HSE06 gives CuSbOS [Pmn21] a volume of 16 Å³ per atom.
r2SCAN predicts that monoclinic CoKLiS2 [P21/c] has a volume of 20 Å³ per atom.
r2SCAN predicts that cubic AsTl3 [Pm-3m] has a volume of 28 Å³ per atom.
r2SCAN predicts that monoclinic Ni3Ta has a volume of 12 Å³ per atom. In experiments on Ni3Ta (Pmmn), the volume is 12.34 Å³/atom (diffraction).